- Ti2WMoAl12 in I4/mmm, No. 139, pressure: 3 GPa: LAK calculated energy band gap 0.00 eV
- Pb2SnTiO6 in Pmm2, on the lattice of Ba2SnTiO6: r2SCAN calculated energy band gap 2.58 eV
- Sc6GaN7 in R-3m, No. 166: LDA (remark: doubtful: the gap is so narrow that the bands may be crossed or inverted) calculated energy band gap 0.05 eV
- HfGe4SiN8 in R3m, No. 160, (10-10)-plane biaxial strain: -1.6%: HSE06@PBE calculated energy band gap 3.25 eV
- Zn2SnSiO6 in R3, No. 146, (0001)-plane biaxial strain: -1.2%: PBE0@PBE calculated energy band gap 5.22 eV
- ZrSiO4 in I41/amd, +0.75% uniaxial strain along [001]: PBE0@PBE calculated energy band gap 7.63 eV [measured: unstrained ZrSiO4 (I41/amd): band gap 7.1 eV (estimate from synchrotron-excited luminescence spectra)]
- CaTiO3 in P4mm: HSE06 calculated energy band gap 3.91 eV [measured: CaTiO3 (Pnma): band gap 3.6 eV (approximate)]
- MgTe in P63mc, No. 186: LDA calculated energy band gap 2.45 eV [measured: MgTe (F-43m): band gap 3.6 eV]
- PbAl2ZrO6 in R32, No. 155, lattice fixed to that of BaAl2ZrO6: HSE06@PBE calculated energy band gap 3.76 eV
- B4 MgS, B4-type starting model: HSE06 calculated energy band gap 4.54 eV
- ZrMoN2 in P4/mmm, on the lattice of ZrHfN2: HSE06 calculated energy band gap 0.00 eV
- In2PSb in P3m1: HSE06+D3(BJ) calculated energy band gap 0.00 eV
- AlIn5P6 in Cm, No. 8, lattice fixed to that of AlGa5P6: HSE06@PBE calculated energy band gap 2.01 eV
- Pt6Si5 in P21/m, -3% uniaxial strain along [010]: r2SCAN calculated energy band gap 0.00 eV
- KNaMg2As2 in P4mm, +3% biaxial strain in the (100) plane: TPSS calculated energy band gap 0.94 eV
- Cs2NaAuCl6 in I4/mmm, No. 139, (110)-plane biaxial strain: -1.2%: PBE+D3(BJ) calculated energy band gap 0.76 eV